Calculated properties

## CCl2F2 (CFC-12) (No. 43), P = 4 GPa
HSE06+D3 results
cell length a: 9.579 Å
b: 13.95 Å
unit-cell parameter c: 4.789 Å
crystal density: 2.510 g/cm³
mean nearest-neighbour distance: 1.495 Å
distance from chlorine to the closest atom in its first coordination shell: 1.725 Å
experimental value: CCl2F2 (Fdd2): a = 10.168, b = 14.964, c = 5.1 Å (1.5 K, powder neutron diffraction, on the paper's own axes)

## USn intermetallic (No. 166), uniaxially strained by +1.6% along [0001]
GGA-PBEsol results
cell length a: 3.074 Å
unit-cell parameter c: 16.81 Å
crystal density: 12.93 g/cm³
mean nearest-neighbour distance: 3.074 Å
distance from tin to the closest atom in its first coordination shell: 3.074 Å
first-shell Sn bond distance (max.): 3.316 Å

## LiNbIrAl intermetallic (No. 216)
r²SCAN results
cell length a: 6.139 Å
crystal density: 9.158 g/cm³
mean nearest-neighbour distance: 2.658 Å

## Al6SSe5 (No. 156), P = 1.5 GPa
HSE06+D3 results
cell length a: 3.672 Å
unit-cell parameter c: 23.98 Å
crystal density: 3.491 g/cm³
mean nearest-neighbour distance: 2.404 Å
distance from aluminum to the closest atom in its first coordination shell: 2.334 Å
first-shell Al bond distance (max.): 2.558 Å